As measured, GeZrO4 (I41/a) has a highest zone-centre phonon of 802 cm⁻¹ (powder, Raman spectroscopy). At the rigid-ion Morse (force field) level, GeZrO4 (P2_1/c) (remark: without LO-TO splitting) shows a highest phonon wavenumber at q = 0 (without LO–TO splitting) of 961 cm⁻¹.
At the GGA-PBE level, Ga3SbAs2 (P3m1) shows a modulus of rigidity (Hill average) of 32.78 GPa, a Hill-averaged Young's modulus of 81.60 GPa, an elastic constant C11 of 99.17 GPa, an elastic constant C12 of 34.01 GPa, an elastic constant C13 of 24.82 GPa and an elastic constant C33 of 114.1 GPa.